Simulation summary

Q: What does MACE-MPA-0 (machine-learned potential) give for Mn2Co3Pt3 (No. 115)?
A: The atomic volume is 13 Å³/atom.

Task: estimate the GGA-PBE result for barium monoferrite (BaFe2S4) (+0.8% biaxial strain in the (001) plane).
Answer: atomic volume 23 Å³/atom

Task: estimate the GGA-PBEsol result for InB3N4 (No. 156).
Answer: atomic volume 8 Å³/atom

Task: estimate the revPBE+D3(BJ) result for chalcopyrite copper gallium selenide (No. 122) (+1% uniaxial strain along [110]).
Answer: atomic volume 22 Å³/atom
Experiment gives unstrained CuGaSe2 (I-42d) a volume of 21.76 Å³/atom (293 K, diffraction).

Q: What does PET-MAD-S 1.6 (machine-learned potential) give for Ta3NbO10 (No. 25) (+0.5% biaxial strain in the (001) plane)?
A: The atomic volume is 13 Å³/atom.

Task: estimate the GGA-PBEsol result for FeSi-type ruthenium monosilicide (No. 198).
Answer: atomic volume 13 Å³/atom

Q: What does PET-OMat-S (machine-learned potential) give for LiFePO4 (lithium ferrophosphate) (No. 62) (+0.8% biaxial strain in the (100) plane) (remark: not the ground state)?
A: The atomic volume is 11 Å³/atom.
Measurements on unstrained LiFePO4 (Pnma) find a volume of 10.39 Å³/atom (293 K, diffraction).

Q: What does PBE+U give for Ba2SrCr2O7 (I4/mmm)?
A: The atomic volume is 14 Å³/atom.

Q: What does MACE-MPA-0 (machine-learned potential) give for HfZrO4 (HZO) (No. 115) (at 20 GPa)?
A: The atomic volume is 11 Å³/atom.

Q: What does GGA-PBEsol give for CdZnS2 (No. 156)?
A: The atomic volume is 22 Å³/atom.

Task: estimate the GGA-PBEsol result for Hf3P2S3 (No. 189).
Answer: atomic volume 19 Å³/atom

Q: What does LDA give for Sc3B5N8 (No. 156)?
A: The atomic volume is 10 Å³/atom.

Q: What does GGA-PBE give for diamond cubic silicon?
A: The atomic volume is 20 Å³/atom.
When it is measured, the volume is 20.02 Å³/atom (298 K, diffraction).

Task: estimate the PBE+D3(BJ) result for VSeTe (No. 156).
Answer: atomic volume 21 Å³/atom

Task: estimate the r²SCAN result for H4MnO2Br2 (C2/m) (+2% uniaxial strain along [010]) (remark: not the ground state).
Answer: atomic volume 15 Å³/atom

Q: What does rigid-ion Morse (force field) give for Mg2GeO4 (P-3m1) (+1% biaxial strain in the (0001) plane)?
A: The atomic volume is 12 Å³/atom.
Measurements on unstrained Mg2GeO4 (Fd-3m) find a volume of 10.01 Å³/atom (diffraction).

Q: What does PBE+D3(BJ) give for MgCdZnO3 (No. 156) (+1.5% uniaxial strain along [1-100])?
A: The atomic volume is 11 Å³/atom.

Task: estimate the r²SCAN result for Li5Cl4Br (No. 139).
Answer: atomic volume 18 Å³/atom

Q: What does GGA-PBEsol give for In2AlAsSb2 (Cm)?
A: The atomic volume is 30 Å³/atom.

Task: estimate the PBE+D3(BJ) result for NbSnS2Se2 (No. 10) (-0.8% biaxial strain in the (100) plane).
Answer: atomic volume 22 Å³/atom

Q: What does GGA-PBE give for HfZr3O8 (No. 25) (+1.5% biaxial strain in the (010) plane)?
A: The atomic volume is 12 Å³/atom.

Q: What does GGA-PBEsol give for Li2Mg2CS (No. 99)?
A: The atomic volume is 16 Å³/atom.

Task: estimate the GFN1-xTB (tight binding) result for hexagonal-diamond germanium (at 3 GPa).
Answer: atomic volume 23 Å³/atom
Experiment gives Ge (Fd-3m) at ambient pressure a volume of 22.63 Å³/atom (298 K, diffraction).

Task: estimate the SevenNet-0 (machine-learned potential) result for Cs2GeI6 (No. 225) (-1.2% uniaxial strain along [110]).
Answer: atomic volume 45 Å³/atom